crystal; space group; system; theory; remark; result; experimental value
Mg3In; No. 194; fixed Ti3In cell; vdW-DF-cx; -; D(E) averaged from about 0.2 eV below to about 0.2 eV above EF 0.397 states/eV per atom; -
KRb3AuICl2; No. 6; -; r²SCAN; -; formation enthalpy -1.6 eV/atom; -
Sc2TiN; Immm; -; r²SCAN; -; formation enthalpy -1.1 eV/atom; -
lanthanum niobate (LaNbO4); No. 88; -; r²SCAN; -; "lattice constant a 5.406 Å; lattice constant c 11.62 Å; density 5.782 g/cm³; mean NN distance 1.974 Å; shortest Nb–X distance (X in the first shell) 1.867 Å; longest Nb–neighbour distance in the first coordination sphere 1.867 Å"; LaNbO4 (monoclinic, C2/c): density = 5.906 g/cm³ (powder, X-ray density, XRD unit cell)
Mg4ZnSe5; R-3m; -; PBE0; -; calculated direct band gap 3.041 eV; -
Ti6ZnTe2; No. 189; -; SG4; doubtful: the average over energy may be far from the value at the Fermi level itself, and can even change the other way; D(E) averaged from about 0.2 eV below to about 0.2 eV above EF 0.852 states/eV per atom; -
TiPdSn; No. 194; -; GGA-PBEsol; -; formation enthalpy -0.6 eV/atom; -
NiRhAl2; No. 160; fixed NiAgAl2 cell; LDA; -; calculated band-gap energy 0.0 eV; -
V4SiTe8; No. 216; -; r²SCAN; doubtful; formation enthalpy -0.4 eV/atom; -
BaBi2ZrO6; No. 148; at 1.5 GPa; PET-OMat-S (machine-learned potential); -; average volume per atom 18 Å³ per atom; -
HfZrTi2Si2; No. 8; -; vdW-DF-cx; -; D(E) averaged from about 0.2 eV below to about 0.2 eV above EF 0.518 states/eV per atom; -
tetraarsenic triselenide (As4Se3); No. 166; at 1.5 GPa; vdW-DF3-opt1; -; average volume per atom 22 Å³ per atom; -
KRbMg3GeP4; No. 3; [001] axis strained by +2.4%, remaining dimensions unchanged; HSE; -; lowest optical phonon frequency at Γ (imaginary shown as negative) 40.29 cm^-1; -
tellurium (Te); No. 152; +1% axial strain in the [0001] direction; HSE; -; calculated band-gap energy 0.9 eV; unstrained Te (P3221): band gap = 0.33 eV (single crystal, 10 K, absorption edge fitted with exciton theory)
Ta2Ru2CN3; No. 25; -; r²SCAN; -; average volume per atom 10 Å³ per atom; -
CsLi2RhCl6; No. 148; -; vdW-DF3-opt2; -; electron effective mass m* 2.48 mₑ; -
gallium monoxide (GaO); No. 44; +1% axial strain in the [010] direction; LAK; -; average volume per atom 16 Å³ per atom; -
PCl2Br; No. 1; fixed AsCl2Br cell; HISS; -; calculated band-gap energy 3.8 eV; -
chalcopyrite zinc tin arsenide; No. 122; -; r²SCAN; -; calculated band-gap energy 0.3 eV; band gap = 0.59 eV (single crystal)
HgP2; No. 12; -; GGA-PBEsol; doubtful; lattice constant c 7.813 Å; -
Y3RuNi2; No. 123; -; HSE; -; bulk elastic modulus 95 GPa; -
Zr2SSe2Te; Cm; -; r2SCAN+D3(BJ); -; formation enthalpy -1.5 eV/atom; -
Sc2TaAsO8; No. 65; -; HSE; -; calculated band-gap energy 3.0 eV; -
SrW2O6; C2/m; -; HISS+SOC; -; θD^el 378.7 K; -